Computed values

| compound | symmetry | method | volume [Å³ per atom] | experimental value |
|---|---|---|---|---|
| Y2SiCl2 | P6_3mc | r2SCAN+rVV10 | 26.1 | - |
| tetradymite-type Bi2Te2Se | R-3m | r2SCAN+D4 | 33.4 | - |
| Ni2PtIn5 | R-3m | r²SCAN | 19.2 | - |
| Na3ZrSbO6 | R-3c | r²SCAN | 13.4 | - |
| Bi2Ti2PoS4 | P-6m2 | r2SCAN+D4 | 24.1 | - |
| NbSbO4 | Pna21 | r²SCAN | 13.6 | volume = 13.47 Å³/atom (diffraction) |
| CaRh2Sn | Fm-3m | GGA-PBE | 17.9 | - |
| Li2BC | R-3m | r²SCAN | 10.0 | - |
| (H3O)LiSO4 | R3 | r²SCAN | 11.9 | - |
| RbSbB6O12 | R-3c | r2SCAN+rVV10 | 11.0 | - |
| praseodymium oxybromide (PrOBr) | P4/nmm | r2SCAN+rVV10 | 20.7 | volume = 20.59 Å³/atom (293 K, diffraction) |
| LiLaSn | P6_3mc | r²SCAN | 27.1 | - |